DFT results

At the DFT (PBE) level, CoCl2 (No. 14) shows a theoretical density of 3.87 g/cc, a decomposition energy ΔE_d (compound minus competing phases) of 179 meV atom⁻¹ and a crystal binding energy relative to isolated atoms of 3.06 eV per atom. In the lab, CoCl2 (R-3m) shows a cohesive energy of 3.47 eV per atom. In the lab, CoCl2 (hexagonal, R-3m) shows a density of 3.36 g/cm³ (298 K).
At the r²SCAN+rVV10 level, rhombohedral NbScPb2O6 (No. 160) shows a theoretical density of 7.91 g/cc and a crystal binding energy relative to isolated atoms of 6.00 eV per atom.
At the hybrid DFT (HSE06) level, NdLiSe2 (No. 156) (remark: 4f levels left out) shows a calculated band gap E_g of 2.8 eV.
At the DD-r²SCANH with spin-orbit coupling level, cotunnite-type PbBr2 (No. 62) shows a calculated band gap E_g of 3.9 eV. As measured, it has a band gap of 4.1 eV (8 K, two-photon excitation spectroscopy).
According to DFT (r2SCAN), TaMgBaN3 (No. 44) has a magnetic moment of 0.0 μB per atom.
At the r²SCAN+U, with Eu²⁺ and U = 5 eV level, YEuBrF4 (No. 129) shows a r2SCAN+U energy of the lowest unoccupied 4f state of 12.8 eV and a highest filled 4f level in r2SCAN+U of 2.1 eV.
At the r²SCAN+U level, MnO (No. 31) shows a mean atomic volume of 14 Å^3/atom. Experimentally, MnO (Fm-3m) has a volume of 10.98 Å³/atom (diffraction).
According to DFT (r2SCAN), VBaS3 (No. 123) has a magnetic moment of 0.0 μB per atom.
At the r²SCAN+rVV10 level, BOCl (No. 29) (no spin) shows an incompressibility of 60 GPa.
According to DFT (r2SCAN), AcRa2SbO6 (No. 225) has a magnetic moment of 0.0 μB per atom.
At the hybrid DFT (HSE06) level, Hg3Cu2S4 (No. 2) shows a calculated minimum direct band gap of 0.57 eV.
According to DFT (r2SCAN), TaRbF6 (No. 148) has a calculated band gap E_g of 7.1 eV.
According to r²SCAN+rVV10, Cs2K4SbP (P4/mmm) has a mean atomic volume of 36 Å^3/atom.
At the DFT (PBE) level, MAX-phase GaTi2N shows a magnetic moment of 0.0 μB per atom.
According to DFT (r2SCAN), Ba2TaO3N (Cmme) has an enthalpy of formation of -2.8 eV per atom.
According to DFT (PBE), MoNb2B2 (No. 65) has a magnetic moment of 0.0 μB per atom.
At the r²SCANh level, rock salt BaS shows a calculated band gap E_g of 3.1 eV. Experimentally, it has a band gap of 3.81 eV (NaCl structure, 2 K, indirect, X-Gamma).
According to DFT (r2SCAN), CaBeGe (P-6m2) has a magnetic moment of 0.0 μB per atom.
At the a study of an altermagnet's splitting in HSE06 (with r²SCAN's k-mesh correction) level, Mn(IO3)2 (P21) (remark: from a coarse k-mesh) shows an average altermagnetic spin splitting (HSE06) of 0.036 eV.
According to r²SCAN+rVV10, (As4S4)2(SCl2) (P1) has an enthalpy of formation of -0.1 eV per atom.
At the r²SCAN+rVV10 level, BiAg3Se3 (No. 161) shows a mean atomic volume of 24 Å^3/atom.
According to DFT (r2SCAN), PdMn2Ba2Sb4 (No. 99) has a maximum atomic magnetic moment μ_max of 4.21 μB, a magnetization of 0.00 T, a modulus of the electron spin polarization P(E_F) of 0.0 % and an energetic preference for ferromagnetism over the lowest-lying alternative ordering of -234.5 meV per magnetic atom.
At the DFT (PBE) level, YO2H (No. 146) shows an enthalpy of formation of -2.6 eV per atom.
At the DFT (r2SCAN) level, UO2F2 (No. 166) shows a calculated band gap E_g of 2.7 eV.